Compound, Space group, Case, Functional, Remark, Result, lab value
TiWCoAl5, P4/mmm, -, DFT-LDA, -, DOS within ~0.2 eV of E_F 0.688 states/eV per atom, -
PbZnSTe, P4/mmm, under 1.5 GPa, WC, -, theoretical band gap 0.00 eV, -
Mg2Co3Ni3C2, P-4m2, -, PET-OMat-S (machine-learned potential), -, atomic volume 10.9 Å^3/atom, -
CsSnClIBr, P4/mmm, -2.4% uniaxial strain along [100], r2SCAN meta-GGA, doubtful: the gap is so narrow that the bands may be inverted, m_h* (harmonic average over directions) 0.038 m_0, -
Ba2HfZrO6, P4/mmm, -, PET-MAD-S 1.6 (machine-learned potential), -, isotropic shear modulus μ (Hill approximation) 103.0 GPa; isotropic Young's modulus in the Voigt–Reuss–Hill (VRH) scheme 253.6 GPa; elastic modulus C11 324.2 GPa; elastic modulus C12 74.30 GPa; elastic modulus C13 74.46 GPa; elastic modulus C33 322.3 GPa, -
Ti4AlSiC2, Pm, -, r2SCAN meta-GGA, doubtful: it includes the strain energy of another functional's geometry, enthalpy of formation -0.69 eV per atom, -
AlAsO4, I-4, -, r2SCAN meta-GGA, -, enthalpy of formation -2.17 eV per atom, "AlAsO4 (P3121): formation enthalpy -1431.1 kJ/mol, or -2.4721 eV/atom (298.15 K)"
Li2O, Pn-3m, -, vdW-DF-C09, doubtful: the cell is unstable against strain in DFT, elastic modulus C11 44.11 GPa; elastic modulus C12 52.29 GPa; elastic modulus C44 31.35 GPa, -
BaPbZr2O6, I4mm, +1% axial strain along [100] at fixed cross-section, MACE-MPA-0 (machine-learned potential), -, energy difference ΔE with respect to the unstrained lattice 1.108 meV/atom; uniaxial stress (tension positive) 2.301 GPa, -
ScAuGe, P63mc, -, r2SCAN meta-GGA, -, enthalpy of formation -0.80 eV per atom, -
CdMg3STe3, Pmm2, -, PET-MAD-S 1.6 (machine-learned potential), without LO-TO splitting, highest-frequency Γ mode without LO–TO splitting 320 cm⁻¹, -
Fe2AsCl, -, nanosheet, HSE06 hybrid DFT, -, maximum site-projected spin moment 3.028 μB, -
ScYAl2O6, R3, -, DFT (PBEsol), -, m_h* (harmonic average over directions) 1.036 m_0, -
Sn2PbSeTe2, P3m1, -, DFT (PBEsol), doubtful: the gap is so narrow that the bands may be crossed or inverted, theoretical band gap 0.05 eV, -
Ag3Cu3Sn2, Pmm2, -2% equibiaxial strain in (001), DFT (PBEsol), -, DOS within ~0.2 eV of E_F 0.275 states/eV per atom; mean in-plane stress (negative in compression) -2.627 GPa, -
TiSiO4, F-43m, -, DFT (PBE), -, bulk modulus 112 GPa, -
ordered Si0.5Ge0.5, Cm, [001]–[010] shear strain: +1.5%, HSE06@PBE, -, theoretical band gap 1.00 eV, "Si0.5Ge0.5 (alloy, amorphous): optical gap 1.43 eV (film, hydrogenated a-Si,Ge:H, about 50 at.% Ge, magnetron sputtered, Tauc plot)"
3C-SiC, F-43m, +0.5% equibiaxial strain in (111), GW (G₀W₀@PBE), -, theoretical lowest direct bandgap 5.537 eV, "unstrained SiC (cubic, F-43m): smallest direct gap 6.0 eV (300 K)"
Si2GeSn, P-6m2, -1.2% biaxial strain in the (0001) plane, PET-MAD-S 1.6 (machine-learned potential), -, energy difference ΔE with respect to the unstrained lattice 3.227 meV/atom; mean in-plane stress (negative in compression) -1.802 GPa, -
HfOsSi, P-62m, uniaxial strain ∥ [11-20]: -2.4%, PET-OMAD-S (machine-learned potential), -, atomic volume 15.3 Å^3/atom, -
CaTiGa4, P6/mmm, -, DFT (PBEsol), -, mass density 5.613 g/cm³; avg. NN distance r_NN 2.654 Å; cell length a 4.289 Å; cell parameter along the c axis 6.811 Å; average distance from the Ca site to its 12 nearest neighbors 3.114 Å, -
Ti2Ta2VN5, I4mm, -, PET-OMat-S (machine-learned potential), -, isotropic shear modulus μ (Hill approximation) 129.6 GPa; isotropic Young's modulus in the Voigt–Reuss–Hill (VRH) scheme 337.7 GPa; elastic modulus C11 483.2 GPa; elastic modulus C12 247.9 GPa; elastic modulus C13 155.9 GPa; elastic modulus C33 494.8 GPa, -
Al5PAs3Sb, Cm, -, DFT (PBEsol), -, atomic volume 23.5 Å^3/atom, -
InAuO, Cmme, -3% equibiaxial strain in (100), PET-MAD-S 1.6 (machine-learned potential), -, atomic volume 19.8 Å^3/atom, -
CsGa7, R-3m, uniaxial strain ∥ [0001]: +1%, DFT (PBEsol), -, atomic volume 22.7 Å^3/atom, unstrained CsGa7 (R-3m): volume 22.97 Å³/atom (diffraction)
WO3, Pm-3m, +2.4% biaxial strain in the (001) plane, PET-OMat-S (machine-learned potential), without LO-TO splitting, highest-frequency Γ mode without LO–TO splitting 602 cm⁻¹, -
BiO2, P42/mnm, +3.6% axial strain along [001] at fixed cross-section, r2SCAN meta-GGA, -, DOS within ~0.2 eV of E_F 0.362 states/eV per atom; uniaxial stress (tension positive) 8.818 GPa, -
Fe5Co2Ni3, P2/m, -, DFT (PBE), -, DOS within ~0.2 eV of E_F 0.950 states/eV per atom; degree of spin polarisation around E_F -39.90 %; maximum site-projected spin moment 2.550 μB, -
CaZrMoO6, P312, -, MACE-MPA-0 (machine-learned potential), -, atomic volume 14.1 Å^3/atom, -
GeO2, C2/c, "biaxially strained by +1% in the (001) plane, cell otherwise fixed", DFT (PBEsol), -, electron effective mass 0.47 m_0, -
BaPb3, R-3m, -0.75% equibiaxial strain in (0001), r2SCAN meta-GGA, -, cell length a 7.338 Å; cell parameter along the c axis 26.21 Å; mass density 9.278 g/cm³; avg. NN distance r_NN 3.373 Å; shortest center-to-vertex distance in the Pb coordination polyhedron 3.158 Å; largest Pb–ligand distance in the first coordination shell 4.180 Å, "unstrained BaPb3 (Mg3In type, R-3m): density 9.62 g/cm³ (single crystal, X-ray density, single-crystal X-ray diffraction); unstrained BaPb3 (R-3m): a = 7.291, c = 25.644 Å (diffraction)"
IrMoO5, Amm2, -1.2% equibiaxial strain in (001), MACE-MPA-0 (machine-learned potential), -, atomic volume 13.4 Å^3/atom, -